Calculated properties

WC-type NbN(11-20) slab, film 14.6 angstroms in thickness | LDA | N(E) within ~0.2 eV of E_F 0.353 states/eV per atom
Ba2N in R-3m, (10-11) surface, 16.8 Å film | PBEsol | surface energy σ 0.30 J/m2
Tl2O in R-3m, #166, nanosheet, 1-layer | rev-vdW-DF2 | ionization potential 4.99 eV
HfSiC2(11-20) slab in P3m1, #156, film 6.7 angstroms in thickness | PBEsol | ionization potential 3.82 eV
HfSiO4 in I-4m2, #119 | SevenNet-l3i5 (machine-learned potential) | volume per atom 11.5 Å^3/atom [observed: HfSiO4 (I41/amd): volume 10.73 Å³/atom (diffraction)]
ordered Sn0.75Si0.125Ge0.125O2 in Immm, #71 | HSE06 | calculated band gap 2.91 eV
RuAl2 in I4/mmm, (100) surface, 4.7 Å film | TPSS (remark: doubtful: it includes the strain energy of another functional's geometry) | surface energy σ 2.75 J/m2
ordered In0.5Ga0.5P(11-20) slab in P3m1, #156, film 8.0 angstroms in thickness | HSE06@PBE | calculated minimum vertical band gap 2.520 eV [observed: bulk In0.5Ga0.5P (alloy, F-43m): band gap 1.9 eV (295 K)]
Ag4In7Bi in Amm2 | r2SCAN | enthalpy of formation -0.02 eV per atom
w-BN(10-10) slab, film 8.9 angstroms in thickness | PBE | average nearest-neighbor distance 1.503 Å | height difference between the highest and lowest nuclei in the film 7.259 Å | smallest interatomic separation 1.394 Å
CdSbS2Br(010) slab in C2/m, #12, film 7.8 angstroms in thickness | WC | ionization potential 6.08 eV
hcp Cu in P63/mmc, (0001) surface, 19.1 Å film | PBE | calculated band gap 0.00 eV [observed: bulk Cu (Fm-3m): band gap 0 eV (a metal, no gap)]
GaAl2P3 in P3m1, (11-20) surface, 5.8 Å film | HSE06@PBE | calculated band gap 1.16 eV
ordered Ga0.25Al0.75Sb(11-20) slab in R3m, #160, film 8.8 angstroms in thickness | PET-OMat-S (machine-learned potential) | surface energy σ 0.52 J/m2
As2Se3 in P2_1/c, #14 | PET-OMat-S+D3(BJ) (machine-learned potential) | volume per atom 24.4 Å^3/atom [observed: volume 25.93 Å³/atom (diffraction)]
CoSi2(110) slab in P4/mmm, #123, film 5.7 angstroms in thickness | PBEsol | work function 4.86 eV [observed: CoSi2 (Fm-3m): work function 4.55 eV (polycrystal)]
ordered Sn0.75Ge0.25SSe, nanosheet | RPBE+D3 (remark: doubtful) | CBM depth below vacuum 5.27 eV
FeCoNi in Imm2, #44 | PBE | enthalpy of formation 0.01 eV per atom
MgP2O6 in C2/m, #12 | PBEsol+U | calculated band gap 5.13 eV
TiFeSb, (110) film, about 8 Å thick | PBEsol | work function 4.16 eV
TiAlC2 in R-3m, #166 | PBE | cell parameter a 3.076 Å | lattice parameter c 14.68 Å
CuAl2S4, nanosheet | rSCAN | N(E) within ~0.4 eV of E_F 0.340 states/eV per atom
ordered ScIn0.5Ga0.5O3 in R3, #146 | PBEsol | G_VRH 76.91 GPa | isotropic Young's modulus in the Voigt–Reuss–Hill (VRH) scheme 202.6 GPa | largest normal-mode wavenumber at the simulation cell's Brillouin-zone center 634.0 cm-1 | ScInO3–ScGaO3 mixing energy (R32 endmembers as reference) -2.539 meV per atom | polycrystalline Poisson's ratio ν (Hill average) 0.317 | aggregate compressional wave velocity V_P 7.277 km s⁻¹
GeSb2Te4, Cd-on-Sb substitution (site 1 of 2) in a sheet, 1 in every 8 substituted | PBE (remark: doubtful) | total spin moment m_s of the cell 1 μ_B